First-principles data

According to r²SCAN, Hg3Ca in Pm-3m has a density of 10.55 g/cm³, a mean distance to the nearest neighbour of 3.293 Å, a lattice constant a of 4.657 Å and a mean distance from the Ca site to its 12 nearest neighbours of 3.293 Å. According to GGA-PBEsol, yavapaiite-type BaGeP2O8 has a density of 4.235 g/cm³, a mean distance to the nearest neighbour of 1.668 Å, a lattice constant a of 7.991 Å, a lattice constant b of 5.100 Å, a lattice constant c of 7.724 Å and a β of the conventional cell of 94.97 °. According to r²SCAN, VWTaP3 in Cm has a density of 9.659 g/cm³, a mean distance to the nearest neighbour of 2.426 Å, a lattice constant a of 8.535 Å, a lattice constant b of 3.239 Å, a lattice constant c of 6.460 Å and a β of the conventional cell of 101.7 °. According to GGA-PBE, HfAl4C4 in P-3m1 has a density of 5.192 g/cm³, a mean distance to the nearest neighbour of 2.048 Å, a lattice constant a of 3.345 Å, a lattice constant c of 22.07 Å and a mean distance from the Hf site to its 6 nearest neighbours of 2.360 Å. At the GGA-PBE level, NbV3C4 in Pm-3m shows a density of 6.315 g/cm³, a mean distance to the nearest neighbour of 2.129 Å, a lattice constant a of 4.259 Å and a mean distance from the V site to its 6 nearest neighbours of 2.129 Å. According to r²SCAN, FeCu2GeSe4 in I-42m has a density of 5.483 g/cm³, a mean distance to the nearest neighbour of 2.404 Å, a lattice constant a of 5.608 Å, a lattice constant c of 11.01 Å and a mean distance from the Ge site to its 4 nearest neighbours of 2.421 Å. When it is measured, the density is 5.47 g/cm³ (tetragonal, calculated from X-ray cell) and a = 5.601, c = 11.056 Å. According to GGA-PBEsol, B2 MnNi has a density of 7.981 g/cm³, a mean distance to the nearest neighbour of 2.486 Å, a lattice constant a of 2.870 Å and a mean distance from the Mn site to its 12 nearest neighbours of 2.614 Å. Experiment gives it a = 2.97 Å (β, cubic, powder, precipitate isolated from aged Fe-Ni-Mn martensite, X-ray diffraction). At the GGA-PBEsol level, SnFe2PbO6 in P4/mmm shows a density of 8.096 g/cm³, a mean distance to the nearest neighbour of 2.046 Å, a lattice constant a of 3.798 Å, a lattice constant c of 7.588 Å and a mean distance from the Fe site to its 6 nearest neighbours of 1.899 Å. At the GGA-PBEsol level, GaCs4PCl12 in R-3m shows a density of 3.291 g/cm³, a mean distance to the nearest neighbour of 2.517 Å, a lattice constant a of 7.285 Å, a lattice constant c of 34.84 Å and a mean distance from the P site to its 6 nearest neighbours of 2.157 Å. At the GGA-PBEsol level, B2 RuSc in Pm-3m (-3% uniaxial strain along [110]) shows a density of 7.686 g/cm³, a mean distance to the nearest neighbour of 2.697 Å, a shortest distance from Ru to its first shell of neighbours of 2.697 Å, a longest distance from Ru to its first shell of neighbours of 2.777 Å and a mean transverse strain of 1.094 %. As measured, unstrained RuSc (B2, Pm-3m) has a density of 7.4 g/cm³. At the GGA-PBEsol level, TaAgP2 in R-3m shows a density of 8.817 g/cm³, a mean distance to the nearest neighbour of 2.584 Å, a lattice constant a of 3.141 Å, a lattice constant c of 23.19 Å and a mean distance from the P site to its 3 nearest neighbours of 2.515 Å. According to r2SCAN+rVV10, Pb5C4Ge in R3m has a density of 9.260 g/cm³, a mean distance to the nearest neighbour of 2.333 Å, a lattice constant a of 3.831 Å, a lattice constant c of 48.95 Å and a mean distance from the Pb site to its first shell of neighbours of 2.320 Å. At the GGA-PBE level, NbTaNa2P4 in C2/m shows a density of 4.788 g/cm³, a mean distance to the nearest neighbour of 2.628 Å, a lattice constant a of 14.77 Å, a lattice constant b of 3.510 Å, a lattice constant c of 5.988 Å and a β of the conventional cell of 97.40 °. At the r²SCAN level, Mo3Ti3C2O4 in P-3m1 shows a density of 6.973 g/cm³, a mean distance to the nearest neighbour of 2.173 Å, a lattice constant a of 2.892 Å, a lattice constant c of 17.08 Å and a mean distance from the O site to its 6 nearest neighbours of 2.230 Å. According to GGA-PBE, Li3PS2Se2 in P-42m (Cmm2 order with 57% unlike pairs) (remark: doubtful: the cells may differ in a second way, such as a distortion that only some of them made, so their differences needn't come from the stated change) has a density of 2.632 g/cm³, a mean distance to the nearest neighbour of 2.277 Å, a lattice constant a of 5.768 Å and a lattice constant c of 10.39 Å. According to GGA-PBE, Mg4CdSe5 in I-4m2 has a density of 3.656 g/cm³, a mean distance to the nearest neighbour of 2.604 Å, a lattice constant a of 4.273 Å, a lattice constant c of 30.08 Å and a mean distance from the Mg site to its 4 nearest neighbours of 2.597 Å.